Calculated properties

1. InN: DFT (PBEsol) volume 15.5 Å³/atom; vs measured: volume 15.39 Å³/atom (diffraction)
2. tetragonal Pb₂TeS [P4/mmm]: hybrid DFT (HSE06) computed smallest direct gap 0.541 eV
3. hexagonal AgCo [P6̄m2], -3.6% uniaxial strain along [1-100], other dimensions held: DFT (PBE) net magnetic moment 0.84 μB/atom
4. CdSn2ZnO4 [Imm2], at 3 GPa: r²SCAN+rVV10 mean electron effective mass 0.75 m_e